Calculated properties

[SCAN] LaTaNbCu2 intermetallic (I-4m2, No. 119), in the LaTaNbIr2 lattice: density of states N(E) averaged over approximately EF ± 0.2 eV = 1.287 states/eV per atom
[DFT-LDA] SrYPtGa (Amm2): density of states N(E) averaged over approximately EF ± 0.2 eV = 0.742 states/eV per atom, mean Fermi velocity ⟨vF⟩ = 3.122 10⁵ m/s
[GGA-PBEsol] Ba2SrRuO6 (R-3) (remark: not the ground state): density of states N(E) averaged over approximately EF ± 0.2 eV = 0.551 states/eV per atom, degree of spin polarisation around EF = 89.99 %, stiffness matrix element C11 = 140.3 GPa, stiffness matrix element C12 = 110.3 GPa, stiffness matrix element C13 = 84.11 GPa, stiffness matrix element C33 = 154.1 GPa
[GGA-PBEsol] RuCu3 intermetallic (P-6m2, No. 187): density of states N(E) averaged over approximately EF ± 0.2 eV = 0.778 states/eV per atom, shear modulus (VRH average) = 66.93 GPa, modulus of elasticity (Hill average) = 180.8 GPa, stiffness matrix element C11 = 313.7 GPa, stiffness matrix element C12 = 196.8 GPa, stiffness matrix element C13 = 119.0 GPa
[BLYP] BaMg intermetallic (P4/mmm, No. 123): density of states N(E) averaged over approximately EF ± 0.2 eV = 0.786 states/eV per atom, mean Fermi velocity ⟨vF⟩ = 5.553 10⁵ m/s, ħω_p (directional average) = 3.960 eV, ⟨ρλ⟩ (orientational average) = 18.78 10⁻¹⁶ Ω m²
[optB86b-vdW] α-titanium (P63/mmc, No. 194), +1.5% (10-10) biaxial strain: density of states N(E) averaged over approximately EF ± 0.2 eV = 1.190 states/eV per atom, mean Fermi velocity ⟨vF⟩ = 2.619 10⁵ m/s, ħω_p (directional average) = 3.793 eV, ⟨ρλ⟩ (orientational average) = 11.60 10⁻¹⁶ Ω m², E_strain = 4.292 meV/atom, avg. in-plane stress (+ = tension) = 2.714 GPa [experiment: unstrained Ti (P63/mmc): plasma energy 2.52 eV (Drude fit by eye to infrared optical constants)]
[GGA-PBEsol] VMnIrNi intermetallic (Pmmm, No. 47), uniaxial [100] strain of +2%, laterally clamped (remark: doubtful): density of states N(E) averaged over approximately EF ± 0.2 eV = 0.833 states/eV per atom, mean Fermi velocity ⟨vF⟩ = 3.160 10⁵ m/s, degree of spin polarisation around EF = 4.35 %, highest spin moment of any atom = 2.066 μ_B, E_strain = 5.116 meV/atom, applied uniaxial stress (σ > 0 for tension) = 6.523 GPa
[GGA-PBEsol] scandium zirconium magnesium nitride (ScZr2MgN) (P4/mmm, No. 123), +2.4% (001) biaxial strain: density of states N(E) averaged over approximately EF ± 0.2 eV = 0.505 states/eV per atom, E_strain = 17.41 meV/atom, avg. in-plane stress (+ = tension) = 6.154 GPa
[r²SCAN] Nb2Mo3 intermetallic (R-3m, No. 166), at p = 4 GPa: density of states N(E) averaged over approximately EF ± 0.2 eV = 0.534 states/eV per atom
[r²SCAN] Mg3Hf2 (R-3m): density of states N(E) averaged over approximately EF ± 0.2 eV = 0.497 states/eV per atom
[r²SCAN] MgFeF6 (R-3), +1.6% biaxial strain in the (0001) plane (remark: doubtful: two programs disagree under PBEsol): density of states N(E) averaged over approximately EF ± 0.2 eV = 0.590 states/eV per atom, degree of spin polarisation around EF = 100 %
[r²SCAN] TiAg2 intermetallic (P4/nmm, No. 129) (remark: doubtful): density of states N(E) averaged over approximately EF ± 0.2 eV = 0.439 states/eV per atom
[TM] strontium calcium thallium arsenide (SrCa2Tl2As4) (C2/m, No. 12): density of states N(E) averaged over approximately EF ± 0.2 eV = 0.057 states/eV per atom
[r²SCAN] cobalt aluminum germanide (Co5Al4Ge) (P4/mmm, No. 123), +0.5% axial strain in the [001] direction: density of states N(E) averaged over approximately EF ± 0.2 eV = 0.333 states/eV per atom, degree of spin polarisation around EF = 31.77 %, highest spin moment of any atom = 0.759 μ_B, E_strain = 0.217 meV/atom, applied uniaxial stress (σ > 0 for tension) = 1.143 GPa
[GGA-PBEsol] LiPdAl2 (Fm-3m): density of states N(E) averaged over approximately EF ± 0.2 eV = 0.227 states/eV per atom, mean Fermi velocity ⟨vF⟩ = 10.59 10⁵ m/s, ħω_p (directional average) = 7.117 eV, ⟨ρλ⟩ (orientational average) = 10.72 10⁻¹⁶ Ω m²
[HSE] V3Al intermetallic (P4/mmm, No. 123): density of states N(E) averaged over approximately EF ± 0.2 eV = 0.541 states/eV per atom, mean Fermi velocity ⟨vF⟩ = 3.141 10⁵ m/s
[vdW-DF] Pt6Zn2N (P4/mmm): density of states N(E) averaged over approximately EF ± 0.2 eV = 0.501 states/eV per atom
[HISS] Ru7Rh intermetallic (Cmm2, No. 35): density of states N(E) averaged over approximately EF ± 0.2 eV = 0.670 states/eV per atom
[rSCAN] ScIr2Ga intermetallic (Fm-3m, No. 225), -1% (110) biaxial strain: density of states N(E) averaged over approximately EF ± 0.2 eV = 0.095 states/eV per atom
[HSE03+SOC] BaCa intermetallic (P-3m1, No. 164): density of states N(E) averaged over approximately EF ± 0.2 eV = 1.282 states/eV per atom
[r2SCAN-L] Sc2NS (P63/mmc, No. 194): density of states N(E) averaged over approximately EF ± 0.2 eV = 0.414 states/eV per atom
[HSE12s] zirconium zinc silicide (Zr2Zn3Si) (Pmm2, No. 25): density of states N(E) averaged over approximately EF ± 0.2 eV = 0.399 states/eV per atom
[HSE] Ti5Ru (Cmmm): density of states N(E) averaged over approximately EF ± 0.2 eV = 0.725 states/eV per atom
[r2SCAN+SOC] SrMgAu2Sn2 (P-3m1): density of states N(E) averaged over approximately EF ± 0.2 eV = 0.321 states/eV per atom